## BaNiF₆ in R3̄m, #166, +3% biaxial strain in the (0001) plane
GGA-PBEsol results
volume: 14.0 Å^3/atom

## Ti₂GeAs₃ in P4̄m2, #115
HSE results
volume: 16.4 Å^3/atom

## C₂H₆Cd in P2₁/c, #14, at 0.5 GPa
r²SCAN+D3(BJ)-ATM results
volume: 9.7 Å^3/atom
lab value: C2H6Cd (P21/c) at ambient pressure: volume = 11.16 Å³/atom (150 K, diffraction)

## wurtzite HgS
GGA-PBEsol results
volume: 25.6 Å^3/atom
lab value: HgS (F-43m): volume = 25.05 Å³/atom (diffraction)

## Sc₄RuCu₂Zn in R3̄m, #166
GGA-PBEsol results
volume: 16.7 Å^3/atom

## PbS in Pm3̄m, #221, at 3 GPa
PET-MAD-S 1.6 (machine-learned potential) results
volume: 22.9 Å^3/atom
lab value: PbS (Fm-3m) at ambient pressure: volume = 26.06 Å³/atom (250 K, diffraction)

## C6H6INO in P21
r²SCAN+D3(BJ) results
volume: 11.4 Å^3/atom

## La₆GdSe₈ in Fm3̄m, #225
PET-OMat-S (machine-learned potential) results
volume: 29.9 Å^3/atom

## TaGeW2Si2 in Amm2, at 20 GPa
r²SCAN results
volume: 13.8 Å^3/atom

## Nb₂MoO₈ in Cmm2, #35, +1% biaxial strain in the (001) plane
WC results
volume: 14.2 Å^3/atom

## C₁₂H₁₆CdN₂S₈ in C2/m, #12, +0.8% biaxial strain in the (010) plane
r²SCAN+D3(BJ) results
volume: 13.6 Å^3/atom

## MgAg₂SnSe₄ in I4̄2m, #121, +0.75% biaxial strain in the (110) plane
PET-OMAD-S (machine-learned potential) results
volume: 26.9 Å^3/atom